First-principles data

Calculations on Ni12Pt3Al (space group P4/mmm, no. 123) with r2SCAN yield a shear modulus G of 93 GPa and a Young's modulus of 243 GPa.

As measured, Ca2Si (Pnma) has a density of 2.12 g/cm³ (X-ray). Calculations on Ca2Si (space group Fm-3m) with r2SCAN yield a ρ of 1.96 g/cm3, a decomposition energy (negative if stable) of -43 meV atom⁻¹ and an E_coh per atom of 3.49 eV/atom.

Calculations on V15GeP64 (space group C2, no. 5) with r2SCAN yield a shear modulus G of 60 GPa and a Young's modulus of 145 GPa.

Calculations on the (331) surface of double perovskite Ba2NiMoO6 (space group Fm-3m) with r²SCAN+U+rVV10 (remark: may be polar) yield a surface energy γ of 1.42 J/m^2.

Calculations on AgGa5Se8 (space group P-42m) with the study of doping limits (r²SCAN+rVV10, against HSE06's band edges) yield an upper limit of the Fermi level under n-type doping, measured down from the CBM of 0.48 eV and a p-type doping limit above the VBM of 0.02 eV.

With r2SCAN, we obtain for Ba3Ta2O7 (space group I4/mmm, no. 139) a ρ of 8.15 g/cm3, an E_coh per atom of 6.58 eV/atom and a N(EF) of 0.23 per eV per atom.

In experiments on ZnSnO3 (R-3), the optical gap is 3.7 eV (at an unstated temperature, by optical absorption) and the band gap is 3.7 eV (powder, optical absorption). With HSE06, we obtain for ilmenite zinc metastannate a theoretical direct band gap of 3.44 eV and a theoretical band gap with SOC of 3.36 eV.

Calculations on ZrNbSb (space group I4/mmm, no. 139) with PBEsol yield a bulk modulus B of 139 GPa.

Calculations on NaZn4As3 (space group R-3m, no. 166) with r2SCAN yield a ρ of 5.23 g/cm3, a decomposition energy (negative if stable) of -16 meV atom⁻¹ and an E_coh per atom of 2.30 eV/atom.

Calculations on the (11-20) surface of ScWN3 (space group R3c) with r2SCAN yield a surface energy γ of 1.65 J/m^2.

With r²SCAN+rVV10, we obtain for InAsS (space group P21/m) an average volume per atom of 23.9 Å³ per atom.

With r2SCAN, we obtain for BaSrAg3 (space group Cmcm) a bulk modulus B of 33 GPa.

With r2SCAN, we obtain for a (100)-oriented surface of Ba2ScPaO6 (space group Fm-3m, no. 225) a surface energy γ of 1.01 J/m^2.

Calculations on HfZrAs (space group Pnnm, no. 58) with r2SCAN yield a shear modulus G of 73 GPa and a Young's modulus of 187 GPa.

With HSE06, we obtain for LaTa(PO4)2(SO4) (space group Cc, no. 9) a theoretical direct band gap of 4.80 eV, a theoretical band gap with SOC of 4.76 eV, a ρ of 3.74 g/cm3 and a decomposition energy (negative if stable) of 59 meV atom⁻¹.

Calculations on NaHf3N4 (space group C2/m, no. 12) with r2SCAN yield an enthalpy of formation of -1.72 eV/atom.

With r²SCAN+rVV10, we obtain for La3Ni3Zn (space group Cmcm, no. 63) an average volume per atom of 20.7 Å³ per atom.

Calculations on Y4C5 (space group Pbam) with r²SCAN+rVV10 yield an elongation of the equilibrium morphology of 1.12, a particle flatness (Wulff model) of 1.28, a fraction of the Wulff shape covered by the predominant {hkl} family of 36 %, a surface energy weighted by Wulff facet area fractions of 1.40 J/m^2, a nanoparticle formation energy (size 5 nm) of -0.309 eV/atom and a sphericity (Wulff construction) of 0.92.

Calculations on a (110)-oriented surface of TlAgV2O6 (space group C2/c, no. 15) with band alignment (HSE06, as a correction to r²SCAN) yield a HSE06 conduction band offset relative to cubic SiC of 0.12 eV, a HSE06 valence band offset (hole barrier) from cubic SiC of 1.55 eV and a minimum band offset relative to cubic SiC at the most stable surface (HSE06) of 0.12 eV.

Calculations on Na3Au3Bi2 (space group R-3m, no. 166) with r²SCAN+rVV10 yield a theoretical energy band gap of 0.00 eV.

With r2SCAN, we obtain for AgZnInTe3 (space group C2221, no. 20) an average volume per atom of 32.1 Å³ per atom.

With r2SCAN, we obtain for delta′-dititanium nitride a shear modulus G of 115 GPa and a Young's modulus of 287 GPa.

With LDA, we obtain for HfTe3 (space group P21/m) a ρ of 8.60 g/cm3, a decomposition energy (negative if stable) of -15 meV atom⁻¹ and a N(EF) of 0.32 per eV per atom.

With r2SCAN, we obtain for Cu2Cd3P10 (space group R3m, no. 160) a ρ of 4.43 g/cm3, a decomposition energy (negative if stable) of 1 meV atom⁻¹ and an E_coh per atom of 3.18 eV/atom.

With r²SCAN+rVV10, we obtain for HgCd2Te2S (space group Imm2, no. 44) an enthalpy of formation of -0.42 eV/atom.

Calculations on a (11-22)-oriented surface of Ta5Si3N (space group P63/mcm, no. 193) with r2SCAN yield a surface energy γ of 2.15 J/m^2.

Calculations on AgCdInSe3 (space group C2221, no. 20) with DD-RSH-CAM with spin-orbit coupling yield a theoretical lowest direct band-to-band transition energy minus band gap in DD-RSH-CAM of 0.00 eV.

With r²SCAN+rVV10, against HSE06's band edges, we obtain for B on C's site in CO2 (space group Pa-3) (remark: relaxed again to a volume 8% smaller than its try's) a defect luminescence band maximum of 4.37 eV and a classical energy barrier to non-radiative capture at the defect of 13.39 eV.

With r²SCAN+rVV10, we obtain for a (0001)-oriented surface of LiPt2Te3 (space group P-3m1, no. 164) a surface energy γ of 0.19 J/m^2.

With RPBE, we obtain for a (11-21)-oriented surface of diplatinum silicide (Pt2Si) (space group P-62m, no. 189) a CO adsorption energy (RPBE) of -1.374 eV.

Calculations on Cu2Ga2Te3Se (space group C2, no. 5) with HSE06+D3 yield a theoretical direct band gap of 1.51 eV, a theoretical band gap with SOC of 1.32 eV, a ρ of 6.07 g/cm3 and a decomposition energy (negative if stable) of 10 meV atom⁻¹.

With the study of doping limits (r²SCAN+rVV10, against HSE06's band edges), we obtain for HgZn3S4 (space group Pmn21) an upper limit of the Fermi level under n-type doping, measured down from the CBM of 0.33 eV, a p-type doping limit above the VBM of -0.24 eV and a min(n-type doping limit below CBM, p-type doping limit above VBM) of -0.24 eV.